Simulation summary

HISS gives Mn2Ru4Al3In3 (I4/mmm) (on the lattice of Mn2Fe4Al3In3) a magnetization M of 1.1 μB/atom.
G0W0+BSE gives AuC₂N₃ (Cmcm, orthorhombic) (biaxially strained by +2.4% in the (001) plane) a binding energy E_bind of the lowest momentum-direct exciton of 0.751 eV and a n_BSE(589 nm) of 2.196.
HSE06 gives iron monoxide (P4₂/mmc, tetragonal) (remark: not the ground state; doubtful: it relaxed to a cell whose proportions differ from the given one's by over 8%) a lowest optical phonon frequency at Γ (imaginary shown as negative) of 162.8 cm⁻¹.
MACE-MPA-0 (machine-learned potential) predicts that ScTe (P-6m2) has a volume per atom of 25 Å³/atom. As measured, ScTe (P63/mmc) has a volume of 24.71 Å³/atom (293 K, diffraction).
r²SCAN+rVV10+SOC gives CuGa₄AlTe₈ (P-42m, tetragonal) a formation energy from the elements of -0.4 eV per atom.
PBEsol predicts that Sc₂HfZn₆ (P6/mmm, hexagonal) (remark: without LO-TO splitting) has a highest Γ-point phonon frequency of 235 cm⁻¹.
PBEsol predicts that CaScCu2Pb2 (P-3m1) (+0.5% biaxial strain in the (0001) plane) has a lowest optical phonon frequency at Γ (imaginary shown as negative) of 60.56 cm⁻¹.
B3LYP predicts that PbGaAlSe₄ (P4/nbm, tetragonal) has a volume per atom of 29 Å³/atom.
LDA gives AsP (P-3m1, trigonal) (6 GPa) a D(E) averaged from about 0.2 eV below to about 0.2 eV above EF of 0.186 states/eV per atom and a Fermi-surface average of vF of 8.999 10⁵ m/s.
HSE06 predicts that Ca₅S₄Se (I4/mmm, tetragonal) has a calculated electronic band gap of 3.3 eV.
rigid-ion Morse (force field) predicts that Mn₃ZnO₄ (P-43m, cubic) (remark: not the ground state) has a volume per atom of 13 Å³/atom.
SG4 predicts that In₂BSb₃ (P3m1, trigonal) has a bulk modulus B0 of 51 GPa.